Calculated properties

crystal, symmetry, system, experimental value, functional, result
VS₃(001) surface, No. 11, -, -, r²SCAN+rVV10, γ_surf 0.18 J m⁻²
Bi₄Au₂O₉, No. 114, -, -, DFT-r2SCAN, density 9.85 g cm⁻³; formation energy ΔEcp relative to the most competing phases 14 meV per atom; cohesive energy Ec 3.71 eV per atom
OsPtAl₂, No. 123, spin-orbit: if heavy, -, "Ziman's formula (on r²SCAN's electron-phonon coupling, with PBEsol's spin-orbit correction)", "d ln ρe-ph/dT at T = 300 K (r2SCAN, SOC-corrected where applicable) 0.390 % per K"
RbHfNOF6, P3m1, -, -, DFT-HSE06, theoretical smallest valence-to-conduction band separation at the same k-point 5.23 eV
Rh₂WO₆, No. 60, -, -, Boltzmann equation in r²SCAN+U, "proportion of κ_lat due to intermode phonon tunnelling at 300 K (Boltzmann transport, r²SCAN+U) 2.00 %; lattice thermal conductivity anisotropy κ_max/κ_min at 300 K (r2SCAN+U, BTE) 1.60; lowest directional κL at 300 K (r2SCAN+U, phonon BTE) 14.83 W m-1 K-1; average frequency-normalised phonon broadening at 300 K from r2SCAN+U Boltzmann transport calculations 0.70 %; average lattice thermal conductivity at 300 K (r2SCAN+U) 19.5 W m-1 K-1"
TlPbZrNbO₆, No. 160, -, -, DFT-HSE06, theoretical band gap 2.97 eV
CdMnO₂, No. 166, -, -, r²SCAN+U, largest atomic magnetic moment 4.28 μB; μ_0M_s 0.00 T; energetic preference for ferromagnetism over the lowest-lying alternative ordering -18 meV per magnetic atom
MgTi₅N₆, No. 12, -, -, DFT-r2SCAN, bulk modulus K 274 GPa
In₂PS, No. 141, -, -, DFT-r2SCAN, magnetization M 0.00 μB per atom
MgGa2SiAs4, I-42m, -, -, r²SCAN+rVV10, bulk modulus K 71 GPa
Ti₂WO₆, No. 162, -, -, r²SCAN+U, shear modulus of elasticity 117 GPa; elastic modulus (E) 301 GPa
NiPd3O6, R3, -, -, r²SCAN+U, enthalpy of formation -0.66 eV per atom
Be₄SeO₇, No. 216, -, -, DFT-HSE06, theoretical smallest valence-to-conduction band separation at the same k-point 2.02 eV; theoretical band gap including spin-orbit coupling 2.02 eV
CsSnSb, No. 156, "temperature: 600, bands: hse06, carriers: holes, doping: 19", -, perturbation theory (r²SCAN), electronic relative permittivity εel provided to AMSET 11.0
La5AuTe4, I4/m, -, -, DFT-r2SCAN, enthalpy of formation -1.65 eV per atom
Mn₃Ni₂Zn(001) surface, No. 123, -, -, DFT-r2SCAN, γ_surf 1.44 J m⁻²
ZnGa₁₂As₂Te₁₃, No. 8, -, -, DFT-r2SCAN, electronic dielectric permittivity εel (r2SCAN meta-GGA) 9.75
Zr₇Al₆C₁₁, No. 166, -, -, DFT-r2SCAN, magnetization M 0.00 μB per atom
NaYSnS4, P2/c, -, -, HSEsol, magnetization M 0.00 μB per atom
Ca₄LaN₃, No. 166, -, -, vdW-DF-cx, density 3.18 g cm⁻³; formation energy ΔEcp relative to the most competing phases 14 meV per atom; N(EF) 0.24 per eV per atom
PbTiO₃ (lead titanate), No. 160, -, "PbTiO3 (P4mm): static permittivity = 200 (ceramic, approximate)", DFT-HSE06, εs 188.0
In₅Te₆, No. 166, -, -, r²SCAN+rVV10, magnetization M 0.00 μB per atom
Si₃N₄ (silicon nitride), No. 12, -, Si3N4 (amorphous): band gap = 5.0 eV (approximate value), DFT-HSE06, theoretical band gap 5.10 eV
BaGe₃, No. 194, -, "electron–phonon coupling constant = 0.71 (polycrystal, by McMillan's formula, McMillan formula)", linear response in PBEsol, electron-phonon coupling parameter λel-ph 0.90